Computed values

crystal & symmetry & system & method & work function [eV] & expt. \\
\hline
1T-tantalum(IV) sulfide & P-3m1 & isolated sheet, 4-layer stack & DFT (LDA) & 5.35 & TaS2 (P-3m1): work function 5.2 eV \\